{"formula": "tetragonal Co2B", "sg": "I4/mcm", "xc": "r2SCAN0", "atomic volume [A^3/atom]": 9.3, "observed": "volume = 8.85 Å³/atom (diffraction)"}
{"formula": "monoclinic Li2MoO3(TeO3)", "sg": "P2_1/c", "xc": "r2SCAN+rVV10", "energy of cohesion [eV/atom]": 4.85}
{"formula": "Cs2CdGe3Se8", "sg": "P212121", "xc": "MS2", "computed band gap [eV]": 2.07, "observed": "band gap = 2.49 eV (orthorhombic)"}
{"formula": "rutile-type CoF2", "xc": "optB88-vdW", "lattice parameter a [Å]": 4.687, "c lattice constant [Å]": 3.209, "observed": "a = 4.695, c = 3.18 Å (diffraction)"}